DFT results

r2SCAN+U gives LiMnFeO4 in Imma a cell volume per atom of 10.1 Å³/atom.
r2SCAN gives CuZnPS4 in I-4, #82 a total magnetic moment per atom of 0.00 μ_B/atom.
r2SCAN gives KTi4O8 in I4/m (remark: the magnetic order is undecided) a largest local moment of 0.18 μB, a volume magnetization μ0M of 0.08 T, an absolute DOS spin polarization at EF of 100 % and an energy of the lowest non-ferromagnetic order relative to the ferromagnetic state of 4 meV per magnetic atom.
r2SCAN gives CoFe2Se4 in Pban, #50 a mass density of 4.71 g cm⁻³ and an E_coh of 3.81 eV/atom.
r2SCAN fit to orders, mean field predicts that CaMnAsF in P4/nmm, #129 (transition: Néel) has a Néel temperature in the mean-field approximation from a fit to the energies of magnetic configurations of 1606 K.
PBE gives La5Sn4 in P63/mcm a cell volume per atom of 32.5 Å³/atom. Experiment gives La5Sn4 (Pnma) a volume of 32.83 Å³/atom (diffraction).
r2SCANh gives magnesium tin nitride (MgSnN2) in Pmn21, #31 a calculated band-gap energy of 1.23 eV. Measurements on MgSnN2 (alloy, Fm-3m) find a band gap of 2.3 eV.
r2SCAN gives EuAsO4 in I41/amd an enthalpy of formation of -2.29 eV/atom.
PBE gives Rb2GeSe3 in C2/m, #12 a cell volume per atom of 36.8 Å³/atom. In experiments on Rb2GeSe3 (C2/m), the volume is 33.99 Å³/atom (diffraction).
r2SCAN predicts that ordered Hg0.75Cd0.25Sb in Pc, #7 has a mass density of 8.36 g cm⁻³, a decomposition energy ΔEd (compound minus competing phases) of 25 meV atom⁻¹, an E_coh of 1.58 eV/atom and a DOS at EF of 0.025 per eV per atom.
r2SCAN+rVV10 gives Rb2NaLiTe2 in P4/nmm a calculated band-gap energy of 2.64 eV.
r2SCAN predicts that stannous chlorofluoride (SnClF) in Pnma, #62 has a total magnetic moment per atom of 0.00 μ_B/atom.
r2SCAN gives barium cobalt arsenate (BaCo2(AsO4)2) in R-3, #148 a mass density of 5.21 g cm⁻³, a decomposition energy ΔEd (compound minus competing phases) of 1 meV atom⁻¹ and an E_coh of 4.81 eV/atom.
r2SCAN gives zinc-blende cobaltous oxide a largest local moment of 2.28 μB, a volume magnetization μ0M of 0.00 T and an energy of the lowest non-ferromagnetic order relative to the ferromagnetic state of -140.3 meV per magnetic atom. Measurements on CoO (NaCl type, Fm-3m) find an ordered moment of 3.8 μB (for Co, extrapolated to 0 K).
r2SCAN+U gives YFe2O4 in R-3m, #166 a total magnetic moment per atom of 0.00 μ_B/atom.
r2SCAN gives NaCu3HfS4 in P-43m, #215 an enthalpy of formation of -0.91 eV/atom.
r2SCAN gives Sr4N2BrF in R-3m, #166 a mass density of 4.59 g cm⁻³ and a decomposition energy ΔEd (compound minus competing phases) of 6 meV atom⁻¹.
r2SCAN+U predicts that NaMn2F7 in C2/c, #15 has a calculated band-gap energy of 1.13 eV.
HSE06 gives BaP4 in I-4m2 a calculated band-gap energy of 0.80 eV.
PBE gives Ta3Ni3B2P in P-6, #174 a cell volume per atom of 11.8 Å³/atom.
r2SCAN predicts that HfZrO4 in I-4m2 has a total magnetic moment per atom of 0.00 μ_B/atom.
r2SCAN predicts that Ac2Au2ZnSn in Pmma, #51 has an enthalpy of formation of -0.80 eV/atom.
PBE predicts that ordered Ta0.5Nb0.5B in Amm2, #38 has an enthalpy of formation of -0.81 eV/atom.
r2SCAN+rVV10 gives Y5Pd2Bi in I4/mcm a calculated band-gap energy of 0.00 eV.
r2SCAN predicts that Li6Ga2Pb in P-3m1, #164 (spin polarization neglected) has a mass density of 4.38 g cm⁻³, an E_coh of 2.36 eV/atom and a DOS at EF of 0.20 per eV per atom.
r2SCAN gives α-iron(II) sulphate a total magnetic moment per atom of 0.00 μ_B/atom.
r2SCAN predicts that Ti3Co4Ge3 in Imm2 has an enthalpy of formation of -0.53 eV/atom.
r2SCAN+rVV10 predicts that RbK2Br3 in I4/mmm, #139 has a total magnetic moment per atom of 0.00 μ_B/atom.
r2SCAN predicts that Y2Be2O5 in C2/c, #15 has a bulk modulus B0 of 163 GPa.
a learned potential, on a structure that the potential relaxed and DFT didn't gives NaHSi3O7 in Cc, #9 a volume after relaxation with a machine-learning interatomic potential instead of DFT of 13.17 Å³/atom, an E_f (MLIP energy and geometry, not DFT-relaxed) of -2.781 eV/atom and a ΔE_MLIP vs. competing phases (MLIP-relaxed, not DFT-relaxed) of 31 meV atom⁻¹.
r2SCAN gives Ca2Au3Ga3Ge2 in P-4m2, #115 a cell volume per atom of 20.3 Å³/atom.
a learned potential, on a structure that the potential relaxed and DFT didn't predicts that Cs3P7 in P41, #76 has a volume after relaxation with a machine-learning interatomic potential instead of DFT of 33.18 Å³/atom, an E_f (MLIP energy and geometry, not DFT-relaxed) of -0.483 eV/atom and a ΔE_MLIP vs. competing phases (MLIP-relaxed, not DFT-relaxed) of 24 meV atom⁻¹.